crystal	space group	method	volume per atom [Å³ per atom]	expt.
As2Sn	Pnnm	r²SCAN	25	-
CoAl(BO3)2	P2/c	r²SCAN	8	-
UOs2	Fd-3m	r²SCAN	18	volume = 17.68 Å³/atom (diffraction)
SrPbTi2O6	Fm-3m	r²SCAN	12	-
Na5Te	Pmmn	r²SCAN	33	-
LaN3SrTi	C2/c	r²SCAN	17	-
BaGaMgNaS4	I-4	r²SCAN	24	-
Cl6Ga3In3Se5Te	P-1	HSE	31	-